DFT results

HSE06+D3(BJ) predicts that 2H-TaS$_2$ has an average volume per atom of 18.0 Å^3/atom. Experimentally, it has a volume of 19.18 Å³/atom (diffraction).
SCAN predicts that BeTe [#216] has an average volume per atom of 22.4 Å^3/atom.
BLYP predicts that Cr3Si [Pm-3n] (-2% biaxial strain in the (111) plane) has an average volume per atom of 11.7 Å^3/atom. In the lab, unstrained Cr3Si (Pm-3n) shows a volume of 11.81 Å³/atom (diffraction).
r2SCAN predicts that Cd$_2$MgSTe$_2$ [#156] has an average volume per atom of 31.3 Å^3/atom.
LAK predicts that Ag$_2$HfP$_2$ [#164] has an average volume per atom of 19.4 Å^3/atom.
HSEsol gives Ti$_3$Pt$_2$Si [#123] an average volume per atom of 14.5 Å^3/atom.
rVV10 predicts that As4Se4IBr3 [Cm] has an average volume per atom of 28.3 Å^3/atom.
r2SCAN predicts that MgZrO$_3$ [#74] has an average volume per atom of 11.8 Å^3/atom.